Calculated properties

We ran r²SCAN on PbZrS3 (#62) and found that its V/N is 24.6 Å3/atom. Measurements on it find a volume of 23.63 Å³/atom (diffraction).

When CsCuAu2Te2 (#66) is calculated with r²SCAN, the V/N is 30.5 Å3/atom.

We ran r²SCAN on WNiP (P-62m) and found that its V/N is 12.2 Å3/atom.

When CaTa2O6 (Aea2) is calculated with r²SCAN, the V/N is 12.5 Å3/atom. In the lab, CaTa2O6 (Pnma) shows a volume of 12.41 Å³/atom (diffraction).

When Ba3P14 (#2) is calculated with r2SCAN+rVV10, the V/N is 27.6 Å3/atom. As measured, Ba3P14 (P21/c) has a volume of 24.94 Å³/atom (diffraction).

We ran GGA-PBE on Pb3IF5 (#31) and found that its V/N is 20.7 Å3/atom.

When Sc2Mn3Rh (#63) is calculated with r²SCAN, the V/N is 16.5 Å3/atom.

When lead(II) oxide (PbO) (#113) is calculated with r2SCAN+rVV10, the V/N is 18.7 Å3/atom. When PbO (P4/nmm) is measured, the volume is 19.63 Å³/atom (78 K, diffraction).

We ran r²SCAN on cubic lanthanum cobaltite (#221) and found that its V/N is 10.9 Å3/atom. As measured, it has a volume of 11.15 Å³/atom (diffraction).

When NaCo4O8 (I4/m) is calculated with r²SCAN, the V/N is 9.4 Å3/atom.

We ran r2SCAN+rVV10 on ScAlCO (#166) and found that its V/N is 11.6 Å3/atom. Measurements on it find a volume of 11.55 Å³/atom (293 K, diffraction).

When CuIrS4 (#14) (spin-unpolarized) is calculated with r²SCAN, the V/N is 15.8 Å3/atom.